First-principles data

Within PBE+D3(BJ), the (010) surface plane of AlGaInP3 (Imm2, No. 44) (5.9 Å film) is found to have an ionization energy of 5.3 eV.
Within HSE03, the (001) surface of rock-salt ScN (Fm-3m) (20.3 Å film) is found to have a calculated smallest direct gap of 0.715 eV. Experimentally, bulk ScN (rock-salt, Fm-3m) has a smallest direct gap of 2.1 eV.
A neutral N-site vacancy (site 1 of 6) in Al2Ga3InN6 (P3m1, No. 156) (36-atom cell) was studied in DFT (PBE), where its calculated widest gap near the Fermi level equals 1.077 eV and its calculated gap between filled and empty levels equals 0.000 eV.
Within PET-OMat-S+D3(BJ) (machine-learned potential), a neutral P antisite on the B site in boron monophosphide (I-4m2, No. 119) (under +1.6% of biaxial strain in the (001) plane, 32-atom cell, P-rich) is found to have a formation energy of 1.4 eV.
A sheet of BiSbSeTe2 (Pm) (2 layers) was studied in r2SCAN meta-GGA, where its electron effective mass equals 0.14 electron masses.
The (010) surface plane of ZnCdMg2O4 (Cm, No. 8) (6.7 Å film) was studied in r2SCAN meta-GGA, where its electron affinity equals 3.8 eV.
marcasite-type iron diselenide (Pnnm, No. 58) was studied in DFT (PBE), where its lattice constant a equals 4.805 Å, its lattice constant b equals 5.781 Å and its lattice constant c equals 3.600 Å. When it is measured, a = 4.804, b = 5.784, c = 3.586 Å (diffraction, on the paper's own axes).
Within r2SCAN meta-GGA, a neutral Co antisite on the Ge site in Co7Ti4Ge6 (Im-3m, No. 229) (34-atom cell) is found to have a density of states within about 0.4 eV of the Fermi level of 0.621 states/eV per atom, a spin polarisation near the Fermi level of 14.55 %, a net spin moment of the cell of 12.57 μB and a largest spin moment on one atom of 1.846 μB.
The (100) surface plane of PdCoGe2 (Pmn21, No. 31) (5.1 Å film) was studied in r2SCAN meta-GGA, where its density of states within about 0.2 eV of the Fermi level equals 0.626 states/eV per atom.
RuCo3 (Pm-3m, No. 221) was studied in WC, where its density of states within about 0.4 eV of the Fermi level equals 1.643 states/eV per atom, its spin polarisation near the Fermi level equals -1.21 % and its largest spin moment on one atom equals 0.992 μB.
Within HSE06@PBE, a two-dimensional (2D) nanosheet of rhombohedral tungsten(IV) sulfide (3 layers) is found to have a calculated band gap of 1.8 eV. Experiment gives WS2 (R3m) a band gap of 2.38 eV (nanostructure, 1 layer, 295 K, scanning tunnelling spectroscopy).
Within HSE06@PBE, the (11-20) surface plane of GaInS3 (R3c, No. 161) (12.7 Å film) is found to have an electron affinity of 4.9 eV.
Within PBE+rVV10L, the (101) surface plane of L10-ordered GaMn (8.7 Å film) is found to have a calculated band gap of 0.0 eV.
Within DFT (PBEsol), the (11-20) surface of Al2PSb (P3m1) (14.3 Å film) is found to have an electron affinity of 4.1 eV.
Ni4Pt2CoMnMo8 (I4/mmm, No. 139) was studied in PBE+rVV10L (remark: doubtful: it includes the strain energy of another functional's geometry), where its energy of mixing from Mo4CoPtNi2 and Mo4MnPtNi2 in the P4/mmm structure equals -2.903 meV/atom.
Within revPBE, the (001) surface plane of beta-cobalt metal (5.2 Å film) is found to have a work function of 4.3 eV. When Co (fcc, Fm-3m) is measured, the work function is 5 eV.
The (100) surface plane of B3Sb2As (Imm2, No. 44) (7.2 Å film) was studied in optB86b-vdW (remark: doubtful: it includes the strain energy of another functional's geometry), where its surface energy equals 1.4 J/m².
The (001) surface plane of wolframite-type magnesium wolframate (7.5 Å film) was studied in DFT (PBEsol) (remark: doubtful: it includes the strain energy of another functional's geometry), where its surface energy equals 1.4 J/m².
The (100) surface plane of matlockite-type SrFBr (P4/nmm, No. 129) (10.5 Å film) was studied in HSE06@PBE, where its calculated smallest direct gap equals 5.334 eV.
Within r2SCAN meta-GGA, the (001) surface plane of aluminum orthotantalate (P2/c, No. 13) (4.9 Å film) is found to have an electron affinity of 3.9 eV.
Within DFT (PBE), Fe substituting for Ag in Ag (Fm-3m) (1 in 27) (remark: doubtful) is found to have a density of states within about 0.4 eV of the Fermi level of 0.390 states/eV per atom.
Within DFT (PBEsol), Sc2GaInO6 (R3, No. 146) is found to have an electron effective mass of 0.43 electron masses.
The (110) surface plane of cubic zinc monosulfide (5.7 Å film) was studied in WC, where its calculated smallest direct gap equals 2.434 eV. As measured, bulk ZnS (sphalerite, F-43m) has a band gap of 3.6 eV.
Within DFT (PBEsol), the (001) surface plane of NiCoGeSi (P21/m, No. 11) (5.8 Å film) is found to have a surface energy of 1.9 J/m².
Within PET-OMat-S+D3(BJ) (machine-learned potential), a neutral Ga interstitial in GaIn4P5 (Cm, No. 8) (30-atom cell, from the pure elements) is found to have a formation energy of 2.0 eV.
Within DFT (PBE), a neutral O-site vacancy (site 2 of 4) in Ta2ScLuO8 (C2, No. 5) (24-atom cell) is found to have a mean outward shift of the defect site's first shell of neighbours of -0.016 Å and a largest shift of a host atom of 0.101 Å.
Within DFT (PBEsol), a (100) film of RuO2 (about 9 Å thick, with S for the outermost O) is found to have a mean distance to the nearest neighbour of 1.970 Å, a height between the outermost atoms of 10.01 Å and a distance from a replaced site to the nearest atom of the rest of the film of 2.254 Å.
Within DFT (PBE), Ge substituting for In (4-fold site) in In2CS (R3m) (1 in 14) is found to have a largest spin moment on one atom of 0.128 μB.
orthorhombic lanthanum scandium oxide (Pnma, No. 62) was studied in HSEsol, where its calculated band gap equals 5.8 eV. When it is measured, the band gap is 6.0 eV (onset of optical conductivity).
Within DFT (PBEsol), dimanganese antimonide (P4/nmm, No. 129) (remark: not the ground state) is found to have a lattice constant a of 3.866 Å, a lattice constant c of 6.239 Å, a density of 8.250 g/cm³, a mean distance to the nearest neighbour of 2.622 Å and a shortest distance between two atoms of 2.607 Å. Experimentally, Mn2Sb (P4/nmm) has a = 4.077, c = 6.545 Å (295 K, powder X-ray diffraction) and a density of 7 g/cm³.
Within r2SCAN+D3(BJ), a two-dimensional (2D) nanosheet of SnCuO2 (P4mm, No. 99) (2 layers) (remark: doubtful) is found to have a density of states within about 0.2 eV of the Fermi level of 0.250 states/eV per atom.
Within DFT (PBEsol), a (110) surface slab of tantalum tetratelluride (about 9 Å thick) is found to have a work function of 4.1 eV.